Simulation summary

Cs₂NaVO₄ (space group P2₁/m, No. 11)
functional: r2SCAN+rVV10
volume: 19 Å³ per atom
experiment: volume 20.14 Å³/atom (diffraction)

Hg7Cd24SnSe32 (space group P-43m)
functional: r2SCAN+rVV10
volume: 29 Å³ per atom

Rb4BiGa(IO3)10 (space group C2)
functional: r2SCANh
volume: 17 Å³ per atom

CsCuHfSe₃ (space group Cmcm, No. 63)
functional: r2SCAN+rVV10
volume: 26 Å³ per atom

TlCu₄Te₃ (space group P4/mmm, No. 123)
functional: r2SCAN
volume: 23 Å³ per atom

Sr3CoN3 (space group P63/m)
functional: r2SCAN
volume: 19 Å³ per atom

Zr₅CuBi₃ (space group P6₃/mcm, No. 193)
functional: PBEsol
volume: 21 Å³ per atom
experiment: volume 22.81 Å³/atom (293 K, diffraction)

Ta₈Os (space group R3̄, No. 148)
functional: r2SCAN
volume: 17 Å³ per atom

CrAl₃ (space group I4/mmm, No. 139)
functional: r2SCAN
volume: 15 Å³ per atom

monoclinic hafnium oxide
functional: r2SCAN
volume: 11 Å³ per atom
experiment: volume 11.53 Å³/atom (diffraction)

TmMg₇ (space group Cmcm, No. 63)
functional: r2SCAN
volume: 24 Å³ per atom

Bi₆MoO₁₂ (space group P1, No. 1)
functional: HSE06
volume: 18 Å³ per atom

Ni2Te4Br (space group C2/m)
functional: r2SCAN+rVV10
volume: 24 Å³ per atom

InAsS (space group Pnma, No. 62)
functional: vdW-DF3-opt2
volume: 25 Å³ per atom

SrCaSi (space group Pnma, No. 62)
functional: r2SCAN+rVV10
volume: 30 Å³ per atom
experiment: volume 30.63 Å³/atom (diffraction)

GaSiTe (space group R3̄m, No. 166)
functional: r2SCAN+rVV10
volume: 27 Å³ per atom

CaNi₂As₂ (space group I4/mmm, No. 139)
functional: r2SCAN+rVV10
volume: 16 Å³ per atom

LiI·H₂O (space group Pmma, No. 51)
functional: r2SCAN+rVV10
volume: 15 Å³ per atom

ZrTiMo (space group Imma)
functional: r2SCAN
volume: 18 Å³ per atom

Rb₁₈La₅TiSb₁₂O₃₆ (space group Cm, No. 8)
functional: HSE06
volume: 21 Å³ per atom

ZrAu3 (space group Pmmn)
functional: r2SCAN
volume: 18 Å³ per atom

Pt₇Sb₃ (space group I4/mmm, No. 139)
functional: r2SCAN
volume: 18 Å³ per atom

ErNiGa₂ (space group Cmcm, No. 63)
functional: r2SCAN
volume: 17 Å³ per atom

VW₇(P₂O₇)₈ (space group P1̄, No. 2)
functional: r2SCAN+U
volume: 13 Å³ per atom

BaCd15Be8O24 (space group P1)
functional: r2SCANh
volume: 12 Å³ per atom

Zr₂Ni₃Al₅ (space group Cmc2₁, No. 36)
functional: r2SCAN
volume: 15 Å³ per atom

Sr₂Pt₄In₃ (space group Cmce, No. 64)
functional: r2SCAN
volume: 22 Å³ per atom

Na₃Mg₂SbS₆ (space group C2/m, No. 12)
functional: HSE06
volume: 20 Å³ per atom

La2SnAs (space group Cmcm)
functional: r2SCAN
volume: 31 Å³ per atom

Cu₃SbS₄ (space group P4̄3m, No. 215)
functional: r2SCAN
volume: 19 Å³ per atom
experiment: Cu3SbS4 (I-42m): volume 19.55 Å³/atom (diffraction)

Ru₃Ir₇ (space group C2/m, No. 12)
functional: r2SCAN
volume: 14 Å³ per atom

AgCu₇Sb₈F₄₈ (space group Fm3̄m, No. 225)
functional: r2SCAN
volume: 17 Å³ per atom